zirconium ditelluride (ZrTe2) (R-3m) by DFT (r2SCAN) (remark: doubtful: the average over energy may be far from the value at the Fermi level itself, and can even change the other way) → density of states within about 0.2 eV of the Fermi level 0.215 states/eV per atom
Ta2TiO6 (Cm) by DFT (r2SCAN) → density 8.153 g/cm³, mean distance to the nearest neighbour 1.968 Å, lattice constant a 9.047 Å, lattice constant b 6.785 Å, lattice constant c 7.414 Å, β of the conventional cell 115.1 °
CAl4Cl6O (R3m), under 1 GPa pressure by HSE06+D3 → volume 25.2 Å³ per atom
PtTa2O6 (P42/mnm) by PET-OMat-S (machine-learned potential) → lowest optical phonon at the zone centre (negative if imaginary) 54.84 cm⁻¹
Ag2NiAu (P4/mmm) by DFT (r2SCAN) → volume 15.5 Å³ per atom
ZnPb4S4Se (P1) by PET-OMat-S (machine-learned potential) → volume 26.8 Å³ per atom
magnesium tin nitride (MgSnN2) (R-3m) by DFT-PBEsol → mean electron mass 0.17 electron masses
YInS2 (R-3m) by SCAN+rVV10 → mean electron mass 1.09 electron masses
LaAuCu2 (R3m) by SevenNet-l3i5 (machine-learned potential) → bulk modulus 82 GPa
SnGeO4 (I-4) by MACE-MPA-0 (machine-learned potential) → bulk modulus 25 GPa
Nb2VN3 (Cm), under uniaxial strain of +2.4% in the [100] direction, other dimensions fixed by TPSS → density of states within about 0.4 eV of the Fermi level 0.287 states/eV per atom
TiPt2S2Se4 (Cm) by r2SCAN+rVV10 → theoretical smallest direct gap 0.726 eV
LaYRh2In4 (C2/m), at 4.5 GPa by optPBE-vdW → volume 21.9 Å³ per atom
MoPt3 (Pm-3m), biaxially strained by +1.5% in the (001) plane, cell otherwise fixed by DFT-PBEsol → mean distance to the nearest neighbour 2.794 Å, shortest distance from Pt to its first shell of neighbours 2.794 Å, longest distance from Pt to its first shell of neighbours 2.815 Å
tin diselenide (SnSe2) (R-3m), uniaxial [11-20] strain of +3% by HSE03 → theoretical smallest direct gap 1.075 eV [lab value: unstrained SnSe2 (CdI2 type, P-3m1): smallest direct gap 1.62 eV (single crystal, 300 K, forbidden direct transitions, optical absorption edge)]
Ag4C4N4Te3S (Pm), biaxially strained by +4.5% in the (001) plane, cell otherwise fixed by evGW0@r2SCAN (remark: doubtful) → extinction coefficient at 589 nm 0.000
Ta2Pt3 (P3m1), under 12 GPa pressure by DFT-PBEsol → volume 15.3 Å³ per atom
Y2Ga2Sn2N (I4/mmm) by PET-MAD-S 1.6 (machine-learned potential) → shear modulus (Hill average) 30.47 GPa, Young's modulus (Hill average) 78.45 GPa, elastic constant C11 98.93 GPa, elastic constant C12 63.25 GPa, elastic constant C13 20.65 GPa, elastic constant C33 146.4 GPa
C22I14 (C2/m) by rVV10 → volume 23.7 Å³ per atom
Ti3SbO2 (P-3m1), under 6 GPa pressure by PET-OMat-S (machine-learned potential) → volume 12.6 Å³ per atom
SrCa2Pd9 (R-3m) by MACE-MPA-0 (machine-learned potential) → energy of formation -0.56 eV per atom
MgLa2TiO6 (R-3), at the lattice parameters of MgLa2SnO6 by DFT (r2SCAN) → mean distance to the nearest neighbour 2.087 Å, mean distance from the Ti site to its 6 nearest neighbours 1.988 Å
Y3Cu4Al2 (C2/m) by hybrid DFT (HSE06) → density of states within about 0.2 eV of the Fermi level 0.530 states/eV per atom
Sb2AsS2 (C2/m) by HSE06+D3 → volume 24.1 Å³ per atom [lab value: volume 24.04 Å³/atom (diffraction)]